crystal, space group, system, method, result, lab value
In3GaP4, Amm2, (001) in-plane biaxial strain of +2.25%, HSE06@PBE, calculated minimum direct energy gap 1.046 eV, "In0.75Ga0.25P (P63mc): band gap 1.6 eV (nanostructure, 10 K, photoluminescence assigned to band-to-band emission)"
Rh4Sb4SeS3, R3, +1.5% biaxial strain in the (0001) plane, HSE06, calculated minimum direct energy gap 1.756 eV; mh* (harmonic average over directions) 0.344 m_0; energy relative to the unstrained structure 6.226 meV per atom; ⟨σ∥⟩ (tension positive) 3.677 GPa, -
Pb2HgZn2Te5, R3m, in the unit cell of Cd2HgZn2Te5, HSE12, calculated minimum direct energy gap 1.430 eV, -
Cu2HgSiSeTe3, Cm, -, HSE06, calculated minimum direct energy gap 0.788 eV, -
ZnN6, C2, "under biaxial strain of +2.4% in the (010) plane, other dimensions fixed", PBEsol, calculated minimum direct energy gap 3.441 eV, -
XeF3, P21/c, -, HSE06+D3, calculated minimum direct energy gap 4.995 eV, -
W4S4Te3Se, Cm, -0.8% [010] uniaxial strain, HSE06+D3(BJ), calculated minimum direct energy gap 0.531 eV, -
CaB2S4, I4/m, -, MS2, calculated minimum direct energy gap 3.273 eV, -
In2Al10AsP7Sb4, Cm, in the unit cell of Ga2Al10AsP7Sb4, SCAN0, calculated minimum direct energy gap 1.583 eV, -
S2As2O9, P21/c, P = 2 GPa, LMBJ, calculated minimum direct energy gap 5.990 eV, -
Cu2ZnSnSSe3, P1, -1% [001] uniaxial strain, r2SCAN, calculated minimum direct energy gap 0.195 eV, "Cu2ZnSn(S0.25Se0.75)4 (alloy, kesterite, I-4): optical gap 1.1 eV (film, solar cell absorber, S/(S+Se) ratio by EDS, external quantum efficiency)"
MgPb3Se2Te2, Cmm2, -, r²SCAN0, calculated minimum direct energy gap 1.812 eV; median photon energy hν for optical transitions 3.940 eV, -